DFT results

Crystal	Symmetry	System	Method	Remark	Result	lab value
ScAl3N4	Pm-3m, #221	under 8 GPa pressure	PBE0	-	computed E_g^dir 4.112 eV	-
LaAgO3	Pm-3m	-	PBEsol	doubtful	density of states within about 0.2 eV of the Fermi energy 0.174 states/eV per atom	-
LiLaAg2	P4/mmm, #123	uniaxially strained by -0.8% along [110]	rSCAN	-	density of states within about 0.2 eV of the Fermi energy 0.645 states/eV per atom; ⟨v_F⟩ 5.305 10⁵ m/s; E_strained − E_unstrained 0.121 meV/atom; uniaxial tensile stress (negative in compression) -0.187 GPa	-
In2Ga8As5Sb5	Cm	+2% biaxial strain in the (001) plane, other dimensions held	PET-OMat-S (machine-learned potential)	-	E_strained − E_unstrained 7.736 meV/atom; average in-plane stress (tensile positive) 2.116 GPa	-
Li2O	Fm-3m	+1.6% biaxial strain in the (111) plane	GW (G0W0 from PBE)	-	computed band-gap energy 7.17 eV	unstrained Li2O (Fm-3m): band gap = 8.0 eV (single crystal)
Ni3Ag3In2	Pm, #6	-	PBEsol	-	E_f 0.02 eV atom⁻¹	-
Ga5N2As3	Imm2, #44	-	LDA	-	cell volume per atom 17.2 Å³/atom	-
NiAgCu2	R3m, #160	-	PBE	-	a-axis lattice constant 2.675 Å; c lattice constant 25.65 Å; density 9.203 g cm⁻³; mean nearest-neighbour distance 2.558 Å; shortest Ag nearest-neighbour distance 2.675 Å; maximum first-shell bond length around silver 2.773 Å	-
Co2NiCu	R3m, #160	(10-10) plane strained biaxially by +0.8%	r2SCAN	-	magnetization M 1.04 μB per atom	-
K2AuAlI6	P4/mmm, #123	under 2 GPa pressure	PBE	-	relative change in volume ΔV/V_0 -7.816 %	-
AuBr	Fm-3m, #225	-	WC	-	computed band-gap energy 0.00 eV	-
NiAs-type PtPb	-	(10-10) plane strained biaxially by +1%	PBEsol	-	cell volume per atom 22.0 Å³/atom	unstrained PtPb (P63/mmc): volume = 21.49 Å³/atom (diffraction)
YSc2GaN4	Cm, #8	under 4 GPa pressure	PBE	-	average electron effective mass 0.30 m0	-
Fe5CoNi4	P2/m, #10	(001) plane strained biaxially by -0.5%	PBEsol	-	a-axis lattice constant 4.292 Å; lattice parameter b 2.448 Å; c lattice constant 10.26 Å; density 8.924 g cm⁻³; mean nearest-neighbour distance 2.448 Å; shortest Ni nearest-neighbour distance 2.448 Å	-
MnFe3	Cmmm, #65	-	SevenNet-l3i5 (machine-learned potential)	without LO-TO splitting	highest Γ-point phonon frequency 167 cm-1	-
Hf2Ti3B2C3	Cm	+0.5% biaxial strain in the (010) plane	PBE	-	density of states within about 0.2 eV of the Fermi energy 0.310 states/eV per atom; E_strained − E_unstrained 0.715 meV/atom; average in-plane stress (tensile positive) 2.427 GPa	-